zinc silicon nitride (ZnSiN₂) in R3m, no. 160 (-1.5% uniaxial deformation along [112̄0]) was studied in PET-OMAD-S (machine-learned potential) (remark: without LO-TO splitting), where its highest zone-center phonon equals 1002 cm-1.
Within DFT (PBE), C15 MgZn₂ in Fd3̄m, no. 227 (remark: without LO-TO splitting) is found to have a highest zone-center phonon of 264 cm-1.
Within WC, a nanosheet of H₂FeO₂ (remark: without LO-TO splitting) is found to have a highest zone-center phonon of 3687 cm-1.
Within r2SCAN+rVV10, HfSnS₄ in P2/m, no. 10 (remark: without LO-TO splitting) is found to have a highest zone-center phonon of 336 cm-1.
SnSi11 in P-4m2 (+3% biaxial strain in the (001) plane, other dimensions held) was studied in r2SCAN meta-GGA (remark: without LO-TO splitting), where its highest zone-center phonon equals 475 cm-1.
BiAlPAs in P3m1, no. 156 was studied in DFT (PBEsol) (remark: without LO-TO splitting), where its highest zone-center phonon equals 444 cm-1.
GaB₃P₄ in Cm, no. 8 was studied in GFN1-xTB (tight binding) (remark: without LO-TO splitting), where its highest zone-center phonon equals 715 cm-1.
Within r2SCAN meta-GGA, InGaTe₂ in I4/mcm, no. 140 ((001) in-plane biaxial strain of +2.4%) (remark: without LO-TO splitting) is found to have a highest zone-center phonon of 222 cm-1.
Within PBE+D3(BJ), CdI2-type hafnium disulphide (+1.12% [11̄00]/[0001] shear strain) (remark: without LO-TO splitting) is found to have a highest zone-center phonon of 333 cm-1. When unstrained HfS2 (P-3m1) is measured, the highest zone-centre phonon is 336 cm⁻¹ (single crystal, Raman scattering).
Sc₃InAl₂N₆ in Cm, no. 8 was studied in PET-OMAD-S (machine-learned potential) (remark: without LO-TO splitting), where its highest zone-center phonon equals 709 cm-1.
Within DFT (PBE), CaCdPF in P4/nmm, no. 129 (remark: without LO-TO splitting) is found to have a highest zone-center phonon of 311 cm-1.
2H-tungsten(IV) selenide in P6₃/mmc, no. 194 (uniaxial [112̄0] strain of +3%, laterally clamped) was studied in PBE+D3(BJ) (remark: without LO-TO splitting), where its highest zone-center phonon equals 301 cm-1. Experiment gives unstrained WSe2 (P63/mmc) a highest zone-centre phonon of 310 cm⁻¹ (resonant Raman scattering).